Li2PbNP (P4/mmm); DFT (PBE); mean atomic volume 15.6 Å³/atom
alpha-Si3N4 (P31c), +1% biaxial strain in the (0001) plane; DFT-LDA; mean atomic volume 10.5 Å³/atom; vs measured: unstrained Si3N4 (P31c): volume = 10.49 Å³/atom (diffraction)
rock-salt InP (Fm3̄m); optB88-vdW; mean atomic volume 21.7 Å³/atom; vs measured: InP (F-43m): volume = 25.41 Å³/atom (diffraction)
SnGeSi₂O₈ (Cmm2); rigid-ion Morse (force field); mean atomic volume 9.5 Å³/atom
LiH (Fm3̄m), +1.6% uniaxial deformation along [111]; PET-OMAD-S (machine-learned potential); mean atomic volume 7.9 Å³/atom; vs measured: unstrained LiH (Fm-3m): volume = 8.16 Å³/atom (diffraction)
SnSiS (P4/nmm); r2SCAN meta-GGA; mean atomic volume 21.1 Å³/atom
SnGeSe₂ (R3̄m), -0.75% uniaxial deformation along [11̄00]; DFT (PBE); mean atomic volume 25.1 Å³/atom
SnSi₃C₄ (P3m1); DFT (PBEsol); mean atomic volume 11.7 Å³/atom
Rb₂VF₇ (Pmmn); PBE+U; mean atomic volume 18.4 Å³/atom
TiO2-II (Pbcn), -0.5% biaxial strain in the (010) plane; GFN1-xTB (tight binding); mean atomic volume 9.1 Å³/atom; vs measured: unstrained TiO2 (P42/mnm): volume = 10.38 Å³/atom (diffraction)
In₃GaP₄ (P4̄3m); SevenNet-l3i5 (machine-learned potential); mean atomic volume 24.9 Å³/atom
Ga₂Al₂PSb₃ (Pm), (001) biaxial strain, ε = +2.25%; MACE-MPA-0+D3(BJ) (machine-learned potential); mean atomic volume 27.2 Å³/atom
Hf₂ZrSiO₈ (R3m); PET-OMat-S (machine-learned potential); mean atomic volume 10.3 Å³/atom
14H-SiC (P3m1), -1.5% biaxial strain in the (10-10) plane; DFT (PBEsol); mean atomic volume 10.1 Å³/atom; vs measured: unstrained SiC (P3m1): volume = 10.35 Å³/atom (diffraction)
HfMoPb₂S₄ (P6̄m2); optB88-vdW; mean atomic volume 23.1 Å³/atom
SbB₇N₈ (P6̄m2); r2SCAN+D3(BJ); mean atomic volume 10.5 Å³/atom
Y₂InGaO₆ (P6̄m2), pressure: 12 GPa; MACE-MPA-0 (machine-learned potential); mean atomic volume 12.8 Å³/atom
SrGeO₃ (R32), pressure: 15 GPa; rigid-ion Morse (force field); mean atomic volume 11.6 Å³/atom; vs measured: SrGeO3 (C2/c) at ambient pressure: volume = 15.91 Å³/atom (293 K, diffraction)
SnSiO4 (I41md); PET-MAD-S 1.6+D3(BJ) (machine-learned potential); mean atomic volume 9.9 Å³/atom
SrHgAsBr (Pmm2); PET-MAD-S 1.6 (machine-learned potential); mean atomic volume 31.4 Å³/atom
PrFe₄Co₃O₁₂ (Im3̄); PBE+U; mean atomic volume 10.5 Å³/atom
FeVO4 (Cmcm); PET-OMat-S (machine-learned potential); mean atomic volume 12.4 Å³/atom; vs measured: volume = 11.86 Å³/atom (diffraction)
Fe₃C (Pnma), (100) biaxial strain, ε = +0.75%; DFT (PBEsol); mean atomic volume 9.1 Å³/atom; vs measured: unstrained Fe3C (Pnma): volume = 9.67 Å³/atom (140 K, diffraction)
Mg2HfSnO6 (P4/mmm); MACE-MPA-0 (machine-learned potential); mean atomic volume 13.2 Å³/atom
MgNiCr₄O₈ (F4̄3m), (111) biaxial strain, ε = +3.6%; PET-OMat-S (machine-learned potential); mean atomic volume 11.4 Å³/atom
Ga₂TeSe (R3m), +2.25% uniaxial deformation along [11̄00]; PBE+D3(BJ); mean atomic volume 27.5 Å³/atom
BaCaTi₂O₆ (Cmcm); DFT (PBE); mean atomic volume 12.3 Å³/atom
sigma-Ta₂Al, +1% uniaxial deformation along [110]; EAM (force field); mean atomic volume 18.2 Å³/atom
HfZr₂NbO₈ (P4̄m2); PET-OMat-S (machine-learned potential); mean atomic volume 11.3 Å³/atom
NiRu (P4/mmm); DFT-LDA; mean atomic volume 11.6 Å³/atom
CoCuAl5 (Cm), +1% biaxial strain in the (010) plane; EAM (force field); mean atomic volume 15.3 Å³/atom
Tl₂SiF₆ (Fm3̄m), (111) biaxial strain, ε = -2%; rev-vdW-DF2; mean atomic volume 16.8 Å³/atom